Computed values

| Crystal | Symmetry | Case | Method | Remark | Result | experimental value |
|---|---|---|---|---|---|---|
| ordered Sr$_{0.5}$Ca$_{0.5}$RhO$_3$ | C2/m, monoclinic | - | r2SCAN | - | density of states within about 0.4 eV of the Fermi energy 0.301 states/eV per atom; spin polarisation in the vicinity of the Fermi level -63.11 %; Hill-averaged shear modulus G$_H$ 83.33 GPa; isotropic Young's modulus in the Voigt–Reuss–Hill (VRH) scheme 214.7 GPa; largest atomic spin magnetic moment 0.542 μB; ν$_{VRH}$ 0.288 | - |
| TiOF | P4$_1$2$_1$2, tetragonal | - | PBEsol | - | density of states within about 0.4 eV of the Fermi energy 0.607 states/eV per atom; spin polarisation in the vicinity of the Fermi level 61.45 %; largest atomic spin magnetic moment 0.681 μB | - |
| CoPtPdCu | P4mm, tetragonal | parallel magnetic moments | r2SCAN | - | density of states within about 0.4 eV of the Fermi energy 0.720 states/eV per atom; spin polarisation in the vicinity of the Fermi level -54.10 %; largest atomic spin magnetic moment 2.195 μB | - |
| ordered Sn$_{0.5}$Ge$_{0.5}$Pb$_2$ | P-3m1, trigonal | - | HSE12 | - | density of states within about 0.4 eV of the Fermi energy 0.184 states/eV per atom | - |
| TaCoSi | P-42m, tetragonal | - | LDA | - | density of states within about 0.4 eV of the Fermi energy 0.434 states/eV per atom | - |
| Ti3VC2P2 | P-3m1 | - | HSE06 | - | density of states within about 0.4 eV of the Fermi energy 0.325 states/eV per atom | - |
| La$_3$Y$_3$P$_2$As$_4$ | C2, monoclinic | uniaxially strained by +3% along [010] | r2SCAN | - | density of states within about 0.4 eV of the Fermi energy 0.086 states/eV per atom; E$_{strained}$ − E$_{unstrained}$ 8.138 meV/atom; uniaxial stress σ (positive in tension) 3.285 GPa | - |
| CoAg6Al | P4/mmm | +2.25% biaxial strain in the (001) plane, other dimensions held | PBEsol | - | density of states within about 0.4 eV of the Fermi energy 0.625 states/eV per atom; largest atomic spin magnetic moment 1.726 μB; E$_{strained}$ − E$_{unstrained}$ 12.12 meV/atom; avg. in-plane stress (+ = tension) 5.241 GPa | - |
| Nb$_3$Mo$_2$Ru | Cmmm, orthorhombic | -0.75% biaxial strain parallel to (001) | PBEsol | - | density of states within about 0.4 eV of the Fermi energy 0.576 states/eV per atom; E$_{strained}$ − E$_{unstrained}$ 3.068 meV/atom; avg. in-plane stress (+ = tension) -3.635 GPa | - |
| MnRu$_4$Pb$_3$ | I4/mmm, tetragonal | +1.6% biaxial strain parallel to (001) | AM05 | - | density of states within about 0.4 eV of the Fermi energy 0.716 states/eV per atom; largest atomic spin magnetic moment 3.561 μB | - |
| Pd$_2$AgCu$_3$ | I4/mmm, tetragonal | I4/mmm chemical order, 56% hetero-pairs | r2SCAN | - | density of states within about 0.4 eV of the Fermi energy 0.266 states/eV per atom; relative energy vs. P4/mmm ordering -6.347 meV/atom | - |
| Zr$_3$Bi$_2$Sb | Cmcm, orthorhombic | - | vdW-DF3-opt1 | - | density of states within about 0.4 eV of the Fermi energy 0.649 states/eV per atom | - |
| LaMn$_7$O$_{12}$ | Im-3, cubic | under an applied pressure of 4 GPa | PBEsol | - | density of states within about 0.4 eV of the Fermi energy 0.498 states/eV per atom; spin polarisation in the vicinity of the Fermi level -28.89 %; largest atomic spin magnetic moment 3.724 μB | LaMn7O12 (monoclinic quadruple perovskite I2/m, C2/m) at ambient pressure: ordered moment = 3.86 μB (for Mn, 1.5 K, neutron powder diffraction) |
| InTe$_2$ | Pa-3, cubic | - | HSE06+D3(BJ) | - | density of states within about 0.4 eV of the Fermi energy 0.436 states/eV per atom; energy difference ΔE with respect to the Cmcm phase 142.1 meV/atom | - |
| IrCo$_3$Ni | Imm2, orthorhombic | - | r2SCAN | - | density of states within about 0.4 eV of the Fermi energy 1.013 states/eV per atom; Hill-averaged shear modulus G$_H$ 103.3 GPa; isotropic Young's modulus in the Voigt–Reuss–Hill (VRH) scheme 268.2 GPa; largest atomic spin magnetic moment 2.017 μB; ν$_{VRH}$ 0.299; longitudinal sound velocity v$_l$ (polycrystalline) 5.413 km s⁻¹ | - |
| Mg5CuNi2O8 | P4/mmm | - | AM05 | - | density of states within about 0.4 eV of the Fermi energy 0.309 states/eV per atom; spin polarisation in the vicinity of the Fermi level -4.08 %; largest atomic spin magnetic moment 1.245 μB | - |
| In6N2P3Sb | Pm | +1% biaxial strain in the (010) plane | HSE06 | - | density of states within about 0.4 eV of the Fermi energy 0.070 states/eV per atom | - |
| Lu$_2$CoGa$_8$ | P4/mmm, tetragonal | - | MS2 | - | density of states within about 0.4 eV of the Fermi energy 0.332 states/eV per atom | - |
| Ba$_2$CuNi$_3$P$_8$ | P-4m2, tetragonal | uniaxially strained by -2.4% along [110] | GAM | - | density of states within about 0.4 eV of the Fermi energy 0.324 states/eV per atom; E$_{strained}$ − E$_{unstrained}$ 3.721 meV/atom; uniaxial stress σ (positive in tension) -2.674 GPa | - |
| Pd$_2$As | Cmc2$_1$, orthorhombic | -2.4% biaxial strain parallel to (001) | PBEsol | - | density of states within about 0.4 eV of the Fermi energy 0.360 states/eV per atom; E$_{strained}$ − E$_{unstrained}$ 9.683 meV/atom; avg. in-plane stress (+ = tension) -4.346 GPa | - |
| FeCoPd4Ni10 | C2/m | +1% uniaxial strain along [010] | HSE06 | - | density of states within about 0.4 eV of the Fermi energy 0.324 states/eV per atom; spin polarisation in the vicinity of the Fermi level -34.53 %; largest atomic spin magnetic moment 3.407 μB | - |
| Ni6Pd2Sn3Sb | Pmm2 | -0.5% uniaxial strain along [001] | optB88-vdW | - | density of states within about 0.4 eV of the Fermi energy 0.656 states/eV per atom | - |
| Hg3SnTe3S | Cm | - | TASK | - | density of states within about 0.4 eV of the Fermi energy 0.235 states/eV per atom | - |
| RuCoSi4 | R-3m | at 15 GPa | AM05 | - | density of states within about 0.4 eV of the Fermi energy 0.362 states/eV per atom | - |
| Mg$_4$Ta$_2$Ni$_3$Pd$_3$ | P4/mmm, tetragonal | - | HSE06 | - | density of states within about 0.4 eV of the Fermi energy 0.377 states/eV per atom | - |
| Ti$_2$Al$_3$Pt$_3$ | R-3m, rhombohedral | - | BEEF-vdW | doubtful: the average over energy may be far from the value at the Fermi level itself, and can even change the other way | density of states within about 0.4 eV of the Fermi energy 0.668 states/eV per atom | - |
| Mn3CoFe6Ni6 | I4mm | - | r2SCAN | - | density of states within about 0.4 eV of the Fermi energy 0.661 states/eV per atom; spin polarisation in the vicinity of the Fermi level -50.36 %; largest atomic spin magnetic moment 3.608 μB | - |
| ordered SnVS$_{0.5}$Te$_{3.5}$ | P3m1, trigonal | - | v2-sregTM | - | density of states within about 0.4 eV of the Fermi energy 0.557 states/eV per atom; spin polarisation in the vicinity of the Fermi level 11.43 %; largest atomic spin magnetic moment 1.174 μB | - |
| Pt$_9$LiAg$_2$ | P-3m1, trigonal | +1.6% biaxial strain parallel to (0001) | vdW-DF-C09 | - | density of states within about 0.4 eV of the Fermi energy 0.828 states/eV per atom | - |
| Fe$_{11}$Si | Cmmm, orthorhombic | - | PBEsol | - | density of states within about 0.4 eV of the Fermi energy 0.886 states/eV per atom; spin polarisation in the vicinity of the Fermi level 16.67 %; largest atomic spin magnetic moment 2.394 μB | - |
| Mn$_2$IrRh$_2$PtAl$_2$ | P-4m2, tetragonal | P-4m2 chemical order, 100% hetero-pairs | r2SCAN+rVV10 | - | density of states within about 0.4 eV of the Fermi energy 0.237 states/eV per atom; spin polarisation in the vicinity of the Fermi level 56.92 %; largest atomic spin magnetic moment 3.897 μB | - |
| AuCu3-type LuGa$_3$ | - | at the lattice parameters of UGa$_3$ | PBEsol | - | density of states within about 0.4 eV of the Fermi energy 0.398 states/eV per atom; highest Γ-point phonon frequency of the simulation cell 182.0 cm⁻¹ | - |